At the PET-OMat-S (machine-learned potential) level, GaInB2Sb4 (Amm2, No. 38) shows a volume of 25.2 Å³ per atom.
At the HSE06 level, WTa2HfO10 (P4mm, No. 99) (under +3.6% shear between [110] and [001]) shows a calculated band gap of 3.13 eV.
According to HSE06, double perovskite strontium aluminum tantalate has a calculated band gap of 5.23 eV.
According to MACE-MPA-0 (machine-learned potential), BaIrNiAg (R3m) (remark: without LO-TO splitting) has a highest zone-center phonon frequency of 206 cm⁻¹.
According to MVS, LuTaO4 (lutetium tantalate) (Cmcm, No. 63) (remark: doubtful) has a hole mass (harmonic mean over directions) of 2.336 m_e.
According to r2SCAN, MoBaF6 (R-3m, No. 166) (remark: doubtful: the run may have ended in a false, metastable or unconverged electronic or spin state) has a lowest optical phonon at the zone centre (negative if imaginary) of -914.9 cm⁻¹.
At the PBEsol level, Hg2Cd2MgTe5 (R3m, No. 160) ((0001) biaxial strain, ε = -1%) shows a volume of 33.7 Å³ per atom.
According to PET-OMat-S (machine-learned potential), NaCl-type strontium oxide (+0.75% uniaxial deformation along [001]) has a volume of 17.7 Å³ per atom. When unstrained SrO (Fm-3m) is measured, the volume is 14.99 Å³/atom (diffraction).
According to vdW-DF2, Cu2RbCs3AsP (Pm, No. 6) has a hole mass (harmonic mean over directions) of 1.038 m_e and an energy of mixing from Cs3RbCu2As2 and Cs3RbCu2P2 in the Pm structure of -2.367 meV/atom.
According to vdW-DF3-opt1, SrAl2O4 (Pnma) has a volume of 10.2 Å³ per atom. Measurements on SrAl2O4 (P21) find a volume of 13.71 Å³/atom (diffraction).
According to r2SCAN, Ag2In2SeS3 (Pm) has a density of 4.991 g/cm³, a mean distance to the nearest neighbour of 2.464 Å, a lattice constant a of 5.823 Å, a lattice constant b of 4.212 Å, a lattice constant c of 8.418 Å and a β of the conventional cell of 90.26 °.
According to r2SCAN, ZnHg2MgS4 (R3m, No. 160) has a mean electron effective mass of 0.12 electron masses.